Calculated properties

At the DFT-PBEsol level, Ca2Ir4InGe3 (space group P-4m2) shows an average DOS within approximately ±0.2 eV of the Fermi level of 0.440 states/eV per atom, a modulus of rigidity (Hill average) of 40.68 GPa, a modulus of elasticity (Hill average) of 111.4 GPa, a C11 of 183.6 GPa, a C12 of 107.7 GPa and a C13 of 123.1 GPa. At the SevenNet-0 (machine-learned potential) level, MgIn2SiN4 (space group I-42m) shows a C44 of 95.19 GPa, a Poisson's ratio (Hill) of 0.294, a longitudinal sound speed in the polycrystalline material of 6.555 km/s, a S-wave velocity of the polycrystalline material of 3.540 km/s and a Debye temperature from elastic constants of 494.7 K. According to r2SCAN+rVV10, Pb3Cd2S5 (space group R3m) (in the unit cell of Pb3Zn2S5) has a mean nearest-neighbor separation of 2.578 Å and an average distance from the Cd site to its 4 nearest neighbors of 2.503 Å. At the MACE-MPA-0 (machine-learned potential) level, Ta2MoCo6Al3 (space group P4/mmm) shows a min. optical phonon freq. at Γ (imag. as negative) of 49.76 1/cm. At the DFT-PBEsol level, Pb3Zn2S2Te3 (space group Cm) shows an average volume per atom of 30 Å3/atom. According to MGGAC, VCoGe (space group Pnma) (remark: doubtful: the average over energy may be far from the value at the Fermi level itself, and can even change the other way) has an average DOS within approximately ±0.4 eV of the Fermi level of 0.733 states/eV per atom. According to PBEsol+DMFT, SrMnSb2 (space group P4/nmm) (biaxially strained by -0.75% in the (001) plane) has a largest long-lived d-shell local moment in the paramagnetic state of 4.681 Bohr magnetons and a largest instantaneous d-shell magnetic moment of 4.718 Bohr magnetons. At the DFT (LDA) level, MgCo2Pb (space group P4/mmm) shows a heat of formation of 0.2 eV/atom. At the DFT (r2SCAN) level, Hf3NbO8 (space group P-4m2) ((001) biaxial strain, ε_∥ = -2.25%, ε_⊥ = 0) (remark: doubtful: the average over energy may be far from the value at the Fermi level itself, and can even change the other way) shows an average DOS within approximately ±0.4 eV of the Fermi level of 0.311 states/eV per atom. According to DFT (r2SCAN), UPtSn (space group P-62m) (+1.5% uniaxial deformation along [1-100]) has an average DOS within approximately ±0.2 eV of the Fermi level of 0.741 states/eV per atom, a DOS spin polarization near E_F of 68.85 %, a highest spin moment of any atom of 2.592 Bohr magnetons and an applied uniaxial stress (σ > 0 for tension) of 1.683 GPa. At the DFT (r2SCAN) level, Ni2Cu3In5 (space group P3m1) (remark: doubtful: it includes the strain energy of another functional's geometry) shows a heat of formation of 0.2 eV/atom. At the r2SCAN+rVV10 level, C12Br8N4S2 (space group C2/m) shows a heat of formation of 0.3 eV/atom. According to hybrid DFT (HSE06), RbK4CuBi2 (space group R-3m) has a calculated energy gap of 0.8 eV. According to CHGNet 0.3.0+D3(BJ) (machine-learned potential), Ag2ZrWO6 (space group R3) has a min. optical phonon freq. at Γ (imag. as negative) of 42.23 1/cm. According to DFT (r2SCAN), Sr2Bi2O2Se3 (space group C2/m) has a calculated energy gap of 1.5 eV. At the LAK level, HfTi2PdNi3P4 (space group Pm) (remark: doubtful: it includes the strain energy of another functional's geometry) shows a heat of formation of -0.9 eV/atom. At the DFT-PBEsol level, Sc4CoCu2Ga (space group R-3m) (biaxially strained by -2.4% in the (10-10) plane) shows an average DOS within approximately ±0.2 eV of the Fermi level of 0.620 states/eV per atom, an energy difference ΔE with respect to the unstrained lattice of 10.56 meV atom⁻¹ and an average in-plane stress (σ_xx + σ_yy)/2 (tensile > 0) of -4.319 GPa. At the DFT-PBEsol level, Al4GeSb2Se (space group I-42m) shows a heat of formation of -0.2 eV/atom. At the TASK level, Ag2CaSiS4 (space group Pmn21) (+3% biaxial strain in the (001) plane) shows an E_onset (α = 10 μm⁻¹) of 4.257 eV, a R(589 nm) of 14.28 %, a RI at 589 nm of 2.215, a 589 nm extinction coefficient of 0.000, a RI at 193 nm of 2.228 and a 193 nm extinction coefficient of 1.085. According to AM05, Rb2SiH5F (space group I4mm) has a modulus of rigidity (Hill average) of 9.34 GPa, a modulus of elasticity (Hill average) of 23.67 GPa, a C11 of 33.81 GPa, a C12 of 10.42 GPa and a C13 of 9.77 GPa. At the MACE-MPA-0+D3(BJ) (machine-learned potential) level, Hg3GeO4 (space group P1) (remark: without LO-TO splitting) shows a highest-frequency Γ mode without LO–TO splitting of 722 1/cm. At the DFT (LDA) level, L12 Ni3Sn (space group Pm-3m) (-1.2% uniaxial strain along [001]) (remark: doubtful: the average over energy may be far from the value at the Fermi level itself, and can even change the other way) shows an average DOS within approximately ±0.2 eV of the Fermi level of 0.696 states/eV per atom. At the SCAN+rVV10 level, GeSb4Se7 (space group P-3m1) (remark: doubtful: the gap is so narrow that the bands may be crossed or inverted) shows a calculated energy gap of 0.1 eV. Experiment gives YGa (Cmcm) a formation enthalpy of -140 kJ/mol (powder, high-temperature direct synthesis calorimetry). At the DFT-PBEsol level, YGa (space group Cmcm) shows a heat of formation of -0.7 eV/atom.